Computed values

cubic spinel cadmium indate, +1.2% biaxial strain in the (111) plane; HSE06; lattice parameter along the a axis 9.233 Å; density 6.856 g/cm3; mean nearest-neighbour distance 2.192 Å; distance from cadmium to the closest atom in its first coordination shell 2.203 Å; longest Cd bond length in the first coordination shell 2.218 Å; (111) out-of-plane strain -1.019 %; vs experiment: unstrained CdIn2O4 (Fd-3m): a = 9.166 Å (diffraction); unstrained CdIn2O4 (spinel, Fd-3m): density = 6.92 g/cm³ (powder)
Sn₂AuInCu₂ (P4̄m2); r2SCAN; lattice parameter along the a axis 4.393 Å; length of lattice vector c 6.240 Å; density 9.325 g/cm3; mean nearest-neighbour distance 2.691 Å